| formula | space group | method | isotropic shear modulus [GPa] | isotropic Young's modulus [GPa] | isotropic Poisson's ratio | elastic constant C11 [GPa] | elastic constant C12 [GPa] | elastic constant C13 [GPa] | expt. |
|---|---|---|---|---|---|---|---|---|---|
| Ti$_{2}$CS | No. 194 | vdW-DF2 | 112 | 270 | 0.207 | 289 | 84.6 | 81.4 | shear modulus 125 GPa (211 MAX phase), Young's modulus 316 GPa (polycrystal), Poisson's ratio 0.16 (211 MAX phase) |
| Os | P63/mmc | PBEsol | 283 | 697 | 0.233 | 796 | 244 | 237 | shear modulus 275.2 GPa (single crystal, Hill average of measured single-crystal constants), Young's modulus 675.2 GPa (single crystal, Hill average of measured single-crystal constants), Poisson's ratio 0.25 (hexagonal, 293 K), C11 749.5 GPa (single crystal, 300 K), C12 229.9 GPa (single crystal, 300 K), C13 217.8 GPa (single crystal, 300 K) |